DFT results

alpha-V$_{2}$O$_{5}$, Y substitutional on vanadium (Y$_{\mathrm{V}}$), 1 in 8
functional: r2SCAN
remark: doubtful
cell length b: 11.42 angstrom
lattice parameter c: 4.952 angstrom

orthorhombic CuGeO$_{3}$, Sb substitutional on Ge (SbGe), 25% Sb
functional: r2SCAN+D3(BJ)
remark: not the ground state
cell length b: 3.012 angstrom
lattice parameter c: 4.949 angstrom
mean dopant-site bond length (CN = 4): 1.917 angstrom

orthorhombic AgC$_{4}$N$_{3}$ in No. 46
functional: r2SCAN+D3(BJ)
remark: doubtful
cell length b: 9.578 angstrom
expt.: a = 8.008, b = 10.072, c = 6.228 Å (single crystal, 250 K, single-crystal X-ray diffraction, on the paper's own axes)

Ag7HgAl4 in C2/m, far pair
functional: r2SCAN
remark: doubtful: the k-mesh, or the interpolation on it, may be too coarse
cell length b: 11.69 angstrom

monoclinic ordered Hf$_{0.75}$Zr$_{0.25}$S$_{2}$ in No. 12, As substitutional on S (AsS) (site 4 of 4), 12.5% As
functional: r2SCAN+D3(BJ)
cell length b: 3.602 angstrom
lattice parameter c: 6.354 angstrom
mean dopant-site bond length (CN = 3): 2.707 angstrom
change in cell volume per atom: -0.030 %

monoclinic RbTlCdSe$_{2}$ in No. 12, As substitutional on Se (AsSe) (3-fold site), 1 in 12
functional: r2SCAN
cell length b: 4.469 angstrom
mean dopant-site bond length (CN = 3): 2.728 angstrom

orthorhombic CaCu$_{2}$O$_{3}$ in No. 59
functional: r2SCAN
remark: doubtful
cell length b: 10.21 angstrom
expt.: b = 4.077, c = 3.46 Å (orthorhombic buckled two-leg ladder, 10 K, neutron powder diffraction, on the paper's own axes)

γ-TeO$_{2}$, Br substitutional on O (BrO) (next to 1 Te), 1 in 16
functional: HSE06
remark: doubtful: two programs disagree under PBEsol
cell length b: 5.272 angstrom

monoclinic Ag$_{2}$HgSiSSe$_{3}$ in No. 8, Te substitutional on S (TeS), 1 in 4
functional: r2SCAN
cell length b: 8.258 angstrom
lattice parameter c: 7.253 angstrom
average nearest-neighbor distance at the doped site: 2.506 angstrom
change in cell volume per atom: 2.592 %

orthorhombic CuSiO$_{3}$ in No. 51, Ag substitutional on Cu (AgCu), 1 in 8
functional: r2SCAN+rVV10
remark: not the ground state
cell length b: 2.851 angstrom
lattice parameter c: 4.623 angstrom
mean dopant-site bond length (CN = 4): 2.070 angstrom
change in cell volume per atom: 1.772 %

Ba2HfTe4 in P21/m, V substituting for Hf, 1 in 4
functional: r2SCAN
remark: doubtful
cell length b: 7.730 angstrom
lattice parameter c: 9.764 angstrom
change in cell volume per atom: -1.900 %

W5Si3 in C2/c, Ag substituting for W (15-fold site), 1 in 20
functional: r2SCAN
cell length b: 9.623 angstrom
lattice parameter c: 4.972 angstrom
mean dopant-site bond length (CN = 15): 2.904 angstrom
change in cell volume per atom: 0.656 %

Pd3Sn4 in C2/m
functional: r2SCAN
cell length b: 4.278 angstrom
lattice parameter c: 9.683 angstrom
ρ$_{calc}$: 8.886 g/cm3
mean distance to the closest neighbouring atom: 2.719 angstrom
avg. distance from Sn to its 6 NNs: 2.830 angstrom

Pb3O4 in Pbam, Al substituting for Pb (site 1 of 2), 1 in 12
functional: r2SCAN
cell length b: 9.774 angstrom
lattice parameter c: 3.378 angstrom
mean dopant-site bond length (CN = 6): 1.993 angstrom
change in cell volume per atom: -4.695 %

triclinic Hg$_{3}$As$_{2}$Cl$_{2}$ in No. 2
functional: HSE06+D3
cell length b: 5.974 angstrom
lattice parameter c: 8.368 angstrom
ρ$_{calc}$: 6.580 g/cm3
mean distance to the closest neighbouring atom: 2.446 angstrom
avg. distance from As to its 3 NNs: 2.500 angstrom

monoclinic Sr$_{2}$AgAuO$_{4}$ in No. 12, Na substitutional on Sr (NaSr), 1 in 6
functional: r2SCAN
remark: doubtful
cell length b: 9.359 angstrom